DFT results

Compound  Space group  System  Functional  Result  expt.
trigonal IrAgCoCu  P3m1  -  SevenNet-l3i5 (machine-learned potential)  Hill-averaged shear modulus GH 61.99 GPa; E_VRH 166.3 GPa; elastic tensor component C11 309.1 GPa; elastic tensor component C12 174.8 GPa; elastic tensor component C13 91.31 GPa; elastic tensor component C33 265.8 GPa  -
orthorhombic Li8SnGeO8  Amm2  +4.5% shear strain between [010] and [001]  GW (G0W0@r2SCAN)  optical absorption threshold at 10 per micron 6.361 eV; optical reflectivity at a wavelength of 589 nm 5.955 %; index of refraction n for 589 nm light 1.646; k (589 nm) 0.000; index of refraction n for 193 nm light 1.994; k (193 nm) 0.171  -
cubic HfWMn4  F-43m  +4.5% uniaxial strain along [111]  r²SCAN  total energy per atom referenced to zero strain 20.08 meV atom⁻¹; uniaxial stress σ (positive in tension) 10.16 GPa  -
tetragonal PuGe3  P4/mmm  -  MACE-MPA-0 (machine-learned potential)  volume per atom 19.5 A^3/atom  -
SiO2  P6222  -1.2% uniaxial strain along [0001]  Vashishta (force field)  volume per atom 13.3 A^3/atom  unstrained SiO2 (P6222): volume 13.23 Å³/atom (diffraction)
trigonal ordered Mg0.5Zn0.5O  P3m1  -1.5% uniaxial strain along [11-20]  PET-OMAD-S (machine-learned potential)  volume per atom 11.8 A^3/atom  -
tetragonal LaPdAs  I41md  -  PBEsol  minimum optical phonon frequency ω_min at the Γ point (imaginary modes negative) 48.40 cm⁻¹  -
orthorhombic MgCd3S3Se  Pmmm  +1.5% biaxial strain in the (100) plane  HSE06  calculated minimum vertical band gap 0.972 eV; total energy per atom referenced to zero strain 3.415 meV atom⁻¹; average in-plane normal stress (+ tensile, − compressive) 2.041 GPa  -